DFT results

crystal & space group & system & method & remark & volume [Å³ per atom] & experiment \\
\hline
perovskite mercury titanate & R-3c & under uniaxial strain of +1% in the [1-100] direction & PET-MAD-S 1.6 (machine-learned potential) & - & 11 & - \\
orthorhombic ordered Cs0.5Rb2.5AuGe4 & Pmm2 & -1.6% (001) biaxial strain & SevenNet-l3i5+D3(BJ) (machine-learned potential) & - & 32 & - \\
tetragonal ordered Cd0.5Hg0.5Se & P-4m2 & - & RPBE & - & 31 & - \\
orthorhombic Mo2TiWS8 & Pmm2 & - & optB88-vdW & - & 18 & - \\
cotunnite-type lead fluoride & - & - & rev-vdW-DF2 & - & 16 & volume = 15.91 Å³/atom (diffraction) \\
monoclinic ordered WS1.2Se0.8 & Cm & - & PET-OMat-S+D3(BJ) (machine-learned potential) & - & 19 & - \\
tetragonal HfAl2SrO6 & P4/mmm & at 15 gigapascals & PW91 & - & 10 & - \\
tetragonal strontium zirconate & P4mm & at 9 gigapascals & PET-OMat-S (machine-learned potential) & - & 14 & SrZrO3 (Pnma) at ambient pressure: volume = 13.79 Å³/atom (diffraction) \\
In2GaSb3 & I-4m2 & +1% biaxial strain in the (001) plane & PET-OMat-S (machine-learned potential) & - & 35 & - \\
cubic V3HfN4 & Pm-3m & - & WC & - & 9 & - \\
tetragonal NbVO4 & I-4m2 & antiferromagnetic order between adjacent (110) planes & DFT-PBEsol & - & 12 & - \\
Ge5C3 & P3m1 & - & DFT-PBE & - & 16 & - \\
rhombohedral AgLiCl2 & R-3m & under uniaxial strain of +1.6% in the [1-100] direction & optB88-vdW & - & 20 & - \\
rhombohedral K2TeCl3I3 & R3m & - & DFT-PBEsol & - & 37 & - \\
orthorhombic Zn5CuFe6B3 & Cmcm & - & DFT-PBE & - & 11 & - \\
AgNbN2 & R-3m & - & PET-OMat-S (machine-learned potential) & - & 13 & - \\
Sc2Y2AlN5 & R3m & - & DFT-PBEsol & - & 12 & - \\
delta1-molybdenum mononitride & - & - & DFT-PBE & - & 10 & MoN (P63mc): volume = 10.01 Å³/atom (diffraction) \\
omega-titanium & - & - & DFT-PBE & - & 17 & Ti (P63/mmc): volume = 17.64 Å³/atom (diffraction) \\
rhombohedral PtIr & R-3m & +1.5% (10-10) biaxial strain & DFT (LDA) & - & 14 & - \\
orthorhombic WGeO4 & Cmmm & - & PET-MAD-S 1.6 (machine-learned potential) & - & 10 & - \\
Si2GeO6 & C222 & +2% biaxial strain in the (001) plane & DFT (LDA) & - & 15 & - \\
tetragonal ordered BaZr0.5Ti0.5O3 & P4/mmm & - & DFT-PBE & - & 14 & - \\
orthorhombic HMnO2 & Pnma & Pnma symmetry before optimization & DFT-PBEsol & not the ground state & 9 & volume = 8.72 Å³/atom (diffraction) \\